Calculated properties

Task: estimate the PBE result for TaBiCa2O6 (P2_1/c) (pressurized to 16 GPa).
Answer: mean atomic volume 12.8 A^3/atom

Task: estimate the PBEsol result for Cu2AgPt (Pmm2).
Answer: mean atomic volume 13.9 A^3/atom

Task: estimate the PET-MAD-S 1.6+D3(BJ) (machine-learned potential) result for ScYN2 (C2/m) (biaxially strained by +3% in the (001) plane).
Answer: mean atomic volume 13.5 A^3/atom

Q: What does LAK give for rock-salt YTe (Fm-3m)?
A: The mean atomic volume is 30.5 A^3/atom.
Experiment gives it a volume of 28.30 Å³/atom (diffraction).

Task: estimate the LDA result for ordered Si0.5Ge0.125Sn0.375 (P2).
Answer: mean atomic volume 25.0 A^3/atom

Q: What does PBEsol give for FeMnAs (P4/nmm) (biaxially strained by +1.5% in the (001) plane)?
A: The mean atomic volume is 13.1 A^3/atom.
Measurements on unstrained FeMnAs (P4/nmm) find a volume of 14.00 Å³/atom (diffraction).

Q: What does PBE+D3(BJ) give for rock-salt BaSe (Fm-3m)?
A: The mean atomic volume is 35.8 A^3/atom.
Measurements on it find a volume of 35.94 Å³/atom (diffraction).

Q: What does PET-OMat-S (machine-learned potential) give for RuPtGeSi (P2_1)?
A: The mean atomic volume is 14.4 A^3/atom.

Q: What does PBE give for MgZnCr2O8 (P2)?
A: The mean atomic volume is 10.4 A^3/atom.

Task: estimate the r2SCAN result for SrSnO2 (R3m).
Answer: mean atomic volume 18.7 A^3/atom

Q: What does PBE give for rock-salt TiC (Fm-3m)?
A: The mean atomic volume is 10.2 A^3/atom.
Experimentally, TiC (Fm-3m) has a volume of 10.13 Å³/atom (diffraction).

Task: estimate the PBEsol result for ordered Si0.5Ge2.5Sb4 (Pm).
Answer: mean atomic volume 29.6 A^3/atom

Task: estimate the PET-OMat-S (machine-learned potential) result for PtFe2Ru (P4/mmm) (uniaxial [110] strain of +1.6%).
Answer: mean atomic volume 13.3 A^3/atom

Task: estimate the MACE-MPA-0 (machine-learned potential) result for Zn3CdMg2Te6 (P3m1).
Answer: mean atomic volume 32.6 A^3/atom

Task: estimate the SevenNet-l3i5 (machine-learned potential) result for 1:2 ordered perovskite Nb2MgBa3O9.
Answer: mean atomic volume 14.3 A^3/atom
Measurements on Nb2MgBa3O9 (P-3m1) find a volume of 13.64 Å³/atom (diffraction).

Task: estimate the PBEsol result for ordered GaP0.5Sb0.5 (P-4m2) (ordered, space group P-4m2, 17% unlike pairs).
Answer: mean atomic volume 24.0 A^3/atom

Task: estimate the rev-vdW-DF2 result for Pt2S2SeTe (C2/m).
Answer: mean atomic volume 21.3 A^3/atom

Task: estimate the PET-MAD-S 1.6+D3(BJ) (machine-learned potential) result for Mg3SSeTe (P3m1) (pressurized to 0.5 GPa).
Answer: mean atomic volume 26.5 A^3/atom

Task: estimate the LDA result for InCu3O2 (R-3m).
Answer: mean atomic volume 14.8 A^3/atom

Task: estimate the PBEsol result for ordered PbS0.5Se0.25Te0.25 (C2/m).
Answer: mean atomic volume 28.0 A^3/atom

Q: What does PBE+D3(BJ) give for MoSnS4 (Cm) (uniaxial [010] strain of -0.8%)?
A: The mean atomic volume is 19.5 A^3/atom.

Task: estimate the PBEsol result for ordered Sc0.5Ga0.5N (R-3m).
Answer: mean atomic volume 10.3 A^3/atom

Task: estimate the PBE result for Al2Cu4AgNi (R3m).
Answer: mean atomic volume 13.1 A^3/atom

Task: estimate the rigid-ion Morse (force field) result for SnZrBa2O6 (Fm-3m) (biaxially strained by +1% in the (001) plane).
Answer: mean atomic volume 14.6 A^3/atom